{"compound": "cubic iron arsenide", "space_group": "F-43m, No. 216", "method": "DFT-r2SCAN", "remark": "without LO-TO splitting", "highest phonon wavenumber at q = 0 (without LO–TO splitting) [cm^-1]": 337}
{"compound": "rhombohedral ordered Hf0.5Ti0.5B", "space_group": "R-3m, No. 166", "method": "DFT-PBE", "remark": "without LO-TO splitting", "highest phonon wavenumber at q = 0 (without LO–TO splitting) [cm^-1]": 510}
{"compound": "rhombohedral AlBN2", "space_group": "R3m, No. 160", "system": "ε_biax = +1% in the (0001) plane", "method": "DFT-r2SCAN", "remark": "without LO-TO splitting", "highest phonon wavenumber at q = 0 (without LO–TO splitting) [cm^-1]": 1023}
{"compound": "Ba2BiNbO6", "space_group": "Pmm2", "method": "rVV10", "remark": "without LO-TO splitting", "highest phonon wavenumber at q = 0 (without LO–TO splitting) [cm^-1]": 728}
{"compound": "rhombohedral ordered InP0.5As0.5", "space_group": "R3m, No. 160", "method": "WC", "remark": "without LO-TO splitting", "highest phonon wavenumber at q = 0 (without LO–TO splitting) [cm^-1]": 303}
{"compound": "monoclinic ordered GeS0.375Se0.625", "space_group": "P2/m, No. 10", "method": "PET-OMAD-S (machine-learned potential)", "remark": "without LO-TO splitting", "highest phonon wavenumber at q = 0 (without LO–TO splitting) [cm^-1]": 220}
{"compound": "BiPSeTe2", "space_group": "R3m", "method": "optB88-vdW", "remark": "without LO-TO splitting", "highest phonon wavenumber at q = 0 (without LO–TO splitting) [cm^-1]": 252}
{"compound": "In2GaN3", "space_group": "Imm2", "method": "DFT-PBEsol", "remark": "without LO-TO splitting", "highest phonon wavenumber at q = 0 (without LO–TO splitting) [cm^-1]": 615}
{"compound": "tetragonal MgCoNi2C", "space_group": "P4/mmm, No. 123", "method": "DFT-PBEsol", "remark": "without LO-TO splitting", "highest phonon wavenumber at q = 0 (without LO–TO splitting) [cm^-1]": 666}
{"compound": "rhombohedral ordered NaTa0.5Nb0.5O3", "space_group": "R3, No. 146", "system": "ε_biax = +0.75% in the (0001) plane", "method": "PET-OMat-S (machine-learned potential)", "remark": "without LO-TO splitting", "highest phonon wavenumber at q = 0 (without LO–TO splitting) [cm^-1]": 755}
{"compound": "cubic MnLi2Sn", "space_group": "Fm-3m, No. 225", "method": "DFT (LDA)", "remark": "without LO-TO splitting", "highest phonon wavenumber at q = 0 (without LO–TO splitting) [cm^-1]": 410}
{"compound": "beta-lithium aluminide", "system": "ε_biax = +1.5% in the (001) plane", "method": "revPBE", "remark": "without LO-TO splitting", "highest phonon wavenumber at q = 0 (without LO–TO splitting) [cm^-1]": 379}
{"compound": "VGeO4", "space_group": "Cmmm", "method": "DFT-PBE", "remark": "without LO-TO splitting", "highest phonon wavenumber at q = 0 (without LO–TO splitting) [cm^-1]": 762}
{"compound": "tetragonal IrCo2PdSi8", "space_group": "P4/mmm, No. 123", "method": "MACE-MPA-0 (machine-learned potential)", "remark": "without LO-TO splitting", "highest phonon wavenumber at q = 0 (without LO–TO splitting) [cm^-1]": 348}
{"compound": "InGaN2", "space_group": "P-4m2", "system": "+1.8% shear strain between [110] and [001]", "method": "DFT-PBEsol", "remark": "without LO-TO splitting", "highest phonon wavenumber at q = 0 (without LO–TO splitting) [cm^-1]": 612}
{"compound": "cubic perovskite calcium titanate", "method": "PET-OMat-S (machine-learned potential)", "remark": "without LO-TO splitting", "highest phonon wavenumber at q = 0 (without LO–TO splitting) [cm^-1]": 559}
{"compound": "monoclinic CoAu2CuSn4", "space_group": "P2/m, No. 10", "method": "SevenNet-l3i5 (machine-learned potential)", "remark": "without LO-TO splitting", "highest phonon wavenumber at q = 0 (without LO–TO splitting) [cm^-1]": 181}
{"compound": "rhombohedral BaPb3S2Se2", "space_group": "R-3m, No. 166", "method": "PET-OMAD-S (machine-learned potential)", "remark": "without LO-TO splitting", "highest phonon wavenumber at q = 0 (without LO–TO splitting) [cm^-1]": 208}
{"compound": "tetragonal BaClBr", "space_group": "P4/nmm, No. 129", "method": "DFT-PBE", "remark": "without LO-TO splitting", "highest phonon wavenumber at q = 0 (without LO–TO splitting) [cm^-1]": 189}
{"compound": "ideal β-cristobalite germanium dioxide", "space_group": "Fd-3m, No. 227", "method": "DFT (LDA)", "remark": "without LO-TO splitting", "highest phonon wavenumber at q = 0 (without LO–TO splitting) [cm^-1]": 1106, "experiment": "GeO2 (rutile-type, P42/mnm): highest zone-centre phonon = 873 cm⁻¹ (300 K, micro-Raman spectroscopy)"}
{"compound": "rhombohedral LuGa2AlO6", "space_group": "R3, No. 146", "method": "MACE-MPA-0+D3(BJ) (machine-learned potential)", "remark": "without LO-TO splitting", "highest phonon wavenumber at q = 0 (without LO–TO splitting) [cm^-1]": 685}
{"compound": "cubic perovskite yttrium orthoaluminate", "space_group": "Pm-3m, No. 221", "method": "SevenNet-0+D3(BJ) (machine-learned potential)", "remark": "without LO-TO splitting", "highest phonon wavenumber at q = 0 (without LO–TO splitting) [cm^-1]": 808}
{"compound": "tin selenide", "system": "two-dimensional structure", "method": "DFT-PBEsol", "remark": "without LO-TO splitting", "highest phonon wavenumber at q = 0 (without LO–TO splitting) [cm^-1]": 197}
{"compound": "trigonal Mg3Si2GeP6", "space_group": "P31m, No. 157", "method": "MACE-MPA-0 (machine-learned potential)", "remark": "without LO-TO splitting", "highest phonon wavenumber at q = 0 (without LO–TO splitting) [cm^-1]": 484}
{"compound": "double perovskite BYNO", "system": "ε_biax = +1% in the (111) plane", "method": "PET-MAD-S 1.6+D3(BJ) (machine-learned potential)", "remark": "without LO-TO splitting", "highest phonon wavenumber at q = 0 (without LO–TO splitting) [cm^-1]": 782, "experiment": "unstrained Ba2YNbO6 (Fm-3m): highest zone-centre phonon = 806 cm⁻¹ (powder, Raman)"}
{"compound": "B3 beryllium selenide", "method": "DFT (LDA)", "remark": "without LO-TO splitting", "highest phonon wavenumber at q = 0 (without LO–TO splitting) [cm^-1]": 523, "experiment": "BeSe (F-43m): highest zone-centre phonon = 501 cm⁻¹ (film, Raman scattering)"}
{"compound": "fluorite-type nickel disilicide", "method": "PET-MAD-S 1.6 (machine-learned potential)", "remark": "without LO-TO splitting", "highest phonon wavenumber at q = 0 (without LO–TO splitting) [cm^-1]": 329}
{"compound": "hexagonal ordered Si0.5Sn0.5", "space_group": "P63mc, No. 186", "system": "ε_biax = -0.5% in the (0001) plane", "method": "GFN1-xTB (tight binding)", "remark": "without LO-TO splitting", "highest phonon wavenumber at q = 0 (without LO–TO splitting) [cm^-1]": 364}
{"compound": "tetragonal TiTa2N3", "space_group": "I4/mmm, No. 139", "method": "PET-MAD-S 1.6 (machine-learned potential)", "remark": "without LO-TO splitting", "highest phonon wavenumber at q = 0 (without LO–TO splitting) [cm^-1]": 654}
{"compound": "α-cristobalite silica", "system": "under +0.75% shear between [110] and [001]", "method": "MACE-MPA-0+D3(BJ) (machine-learned potential)", "remark": "without LO-TO splitting", "highest phonon wavenumber at q = 0 (without LO–TO splitting) [cm^-1]": 1145, "experiment": "unstrained SiO2 (P41212): highest zone-centre phonon = 1196 cm⁻¹ (powder, infrared spectroscopy)"}
{"compound": "MgZnO2", "space_group": "R3m", "method": "SevenNet-l3i5 (machine-learned potential)", "remark": "without LO-TO splitting", "highest phonon wavenumber at q = 0 (without LO–TO splitting) [cm^-1]": 526}
{"compound": "chalcopyrite CdSiAs2", "space_group": "I-42d", "method": "PET-OMAD-S+D3(BJ) (machine-learned potential)", "remark": "without LO-TO splitting", "highest phonon wavenumber at q = 0 (without LO–TO splitting) [cm^-1]": 394}